Simulation summary

According to r2SCAN+rVV10, Be2 Te3 Zn1 (space group Cc) has a density of 5.34 g/cm³, an energy above competing phases of 9 meV/atom and a cohesive energy of 3.30 eV/atom.

According to r2SCAN, Al8 B16 Bi7 Fe1 O48 (space group C2) has a formation energy of -2.44 eV/atom.

At the r2SCAN level, ilmenite-type MgSnO3 shows an energy of the cheapest swap of two unlike atoms of 0.72 eV.

According to RPBE, the As1 Ni1 S1 (100) surface (space group P2_13) has an adsorption energy of whole NH3 in RPBE of -0.13 eV.

According to r2SCAN+U, Ag2NiAlF7 (space group Imma) has a theoretical least direct gap of 2.40 eV.

At the r2SCAN level, Ag1 Cl1 O2 Sr2 (space group R-3m) shows a shear modulus of 19 GPa and a Young's modulus of 50 GPa.

Experiment gives BiCrO3 (C2/c) a band gap of 1.4 eV (monoclinic distorted perovskite, powder, soft X-ray emission and absorption). At the HSE06 level, BiCrO3 (space group C2/c) shows a theoretical band gap of 2.78 eV.

At the MS2 level, ordered W0.5Mo0.5 (space group Fd-3m) shows a density of 14.94 g/cm³ and a states at Fermi level of 0.52 per eV per atom.

At the r2SCAN level, the (31-1) surface of Hf4N3 (space group C2/m) shows a surface energy of 1.71 J/m2.

According to r2SCAN+rVV10, Cd1 K2 N12 (space group C2/m) has a volume of 15.2 Å³/atom.

According to r2SCAN, Ag1 F4 La1 (space group P4/mmm) has a density of 5.61 g/cm³, an energy above competing phases of 58 meV/atom and a cohesive energy of 5.05 eV/atom.

At the r2SCAN level, Al3BC3 (space group P63/mmc) shows a formation energy of -0.22 eV/atom.

According to r2SCAN, the Ba3 Bi2 O16 P4 (111) surface (space group C2/c) has a surface energy of 0.57 J/m2.

At the r2SCAN+rVV10 level, the Cd1 K2 S4 Si1 (100) surface (space group C2) (remark: the crystal distorts in a learned potential) shows a semilocal electron affinity of 2.98 eV and a semilocal ionisation energy of 6.22 eV.

At the r2SCAN level, Ge1 N1 Ti3 (space group Cmcm) shows a density of 5.72 g/cm³, an energy above competing phases of -36 meV/atom, a cohesive energy of 5.81 eV/atom and a states at Fermi level of 0.47 per eV per atom.

According to HSE06, As1 Rh1 Se1 (space group P2_13) has a theoretical band gap of 1.51 eV.